potassium magnesium titanium oxide K₂MgTiO₄ (space group I4̄) / HSE / calculated minimum direct energy gap: 5.60 eV / crystal density: 2.73 g/cm³ / energy relative to the most stable decomposition products: 21 meV per atom
Mg2CdN2 (space group R-3m) / r2SCAN+rVV10 / magnetization M: 0.00 Bohr magnetons per atom
lutetium gold antimonide Lu₃Au₃Sb₄ (space group I4̄3d) / r²SCAN / crystal density: 11.34 g/cm³ / energy relative to the most stable decomposition products: -11 meV per atom / cohesive energy of the solid: 4.13 eV/atom
calcium scandium gallium oxide CaScGaO₄ (space group Pnma) / a hybrid's calculation of manganese's light (HSE06 ΔSCF on r2SCAN+U's structure, scaled to measurement) / Eem(Mn²⁺): 1.55 eV
GeW₂Se₄S (space group P3m1) / r²SCAN / magnetization M: 0.00 Bohr magnetons per atom
Pd-Ag-Hg compound Pd₂AgHg (space group Amm2) / r²SCAN / K0: 134 GPa
Y2W5O2 (space group I4/mmm) / r2SCAN+rVV10 / magnetization M: 0.00 Bohr magnetons per atom
lithium nickel oxide Li₂NiO₃ (space group C2/c) / r2SCAN+U / atomic volume: 7.8 A^3/atom